Calculated properties

At the TASK level, tetragonal As₂BaMgOSr₂ in I4mm, tetragonal shows a calculated band-gap energy of 2.5 eV.
At the B1WC level, rhombohedral B₄CCl₆O in R3m, rhombohedral shows a calculated band-gap energy of 5.4 eV.
At the hybrid DFT (HSE06) level, monoclinic HfPt₂Se₈Sn in P2/m, monoclinic (biaxially strained by +0.75% in the (001) plane) shows a calculated band-gap energy of 0.7 eV.
According to r2SCAN0, trigonal AsGa₅InSb₅ in P3m1, trigonal has a calculated band-gap energy of 1.4 eV.
According to HISS, monoclinic KLiMnO₂ in C2/m, monoclinic (ferromagnetic order) has a calculated band-gap energy of 3.1 eV.
According to AM05, rhombohedral Ag₂AlCuSc₄ in R-3m, rhombohedral has a calculated band-gap energy of 0.0 eV.
According to DFT (r2SCAN), trigonal BaO₆RhS in P312, trigonal has a calculated band-gap energy of 0.0 eV.
At the evGW@r2SCAN level, monoclinic LiNaS₂Zn in Cm, monoclinic (constrained to the NaLiMnS₂ lattice) shows a calculated band-gap energy of 4.1 eV. Experimentally, unstrained LiNaS2Zn (alloy, P-3m1) has a band gap of 3.41 eV (UV-Vis transmission).
According to HSE12, rhombohedral Al₂Co₂Ni in R3m, rhombohedral has a calculated band-gap energy of 0.0 eV.
According to evGW0@r2SCAN, tetragonal MoO₆Sc₂ in I-42m, tetragonal has a calculated band-gap energy of 5.2 eV.
According to DD-RSH-CAM, Fr2NiH4 in I4/mmm (at 3 GPa) has a calculated band-gap energy of 4.5 eV.
According to CAM-B3LYP, tetragonal ordered InP₀.₂₅Sb₀.₇₅ in I-42m, tetragonal (constrained to the In₄AsSb₃ lattice) has a calculated band-gap energy of 2.2 eV.
At the hybrid DFT (HSE06) level, monoclinic BiO₂TeY in P2₁/m, monoclinic shows a calculated band-gap energy of 2.0 eV.
According to evGW0@r2SCAN, orthorhombic O₂S in Aea2, orthorhombic has a calculated band-gap energy of 7.5 eV.
At the HLE17 level, trigonal ordered WS₀.₅SeTe₀.₅ in P3m1, trigonal (biaxially strained by +1.6% in the (0001) plane, cell otherwise fixed) shows a calculated band-gap energy of 0.4 eV.
At the DFT (r2SCAN) level, rhombohedral Au₂CZr₂ in R-3m, rhombohedral (constrained to the Ti₂Au₂C lattice) shows a calculated band-gap energy of 0.0 eV.
At the r2SCAN0 level, rhombohedral La₆O₁₂W in R-3, rhombohedral shows a calculated band-gap energy of 5.7 eV.
At the BEEF-vdW level, orthorhombic GaMgNiO₄ in Imma, orthorhombic (biaxially strained by +1% in the (100) plane, cell otherwise fixed) shows a calculated band-gap energy of 0.0 eV.
According to r2SCAN+D3(BJ), tetragonal CFN in P4/nmm, tetragonal has a calculated band-gap energy of 6.1 eV.
At the DFT (PBEsol) level, hexagonal Re in P6₃/mmc, hexagonal shows a calculated band-gap energy of 0.0 eV. When Re (phase not stated) is measured, the band gap is 0 eV (a metal, no gap).
At the hybrid DFT (HSE06) level, rhombohedral CdPb₂SnTe₄ in R3m, rhombohedral shows a calculated band-gap energy of 0.6 eV.
At the DD-RSH-CAM level, AlTeF in P-1 shows a calculated band-gap energy of 3.1 eV.
According to DFT (r2SCAN), orthorhombic Al₄Co₂Ir₃Rh in Amm2, orthorhombic has a calculated band-gap energy of 0.0 eV.
At the hybrid DFT (HSE06) level, tetragonal ordered Cs₀.₅K₀.₅HCl₂ in I422, tetragonal shows a calculated band-gap energy of 6.6 eV.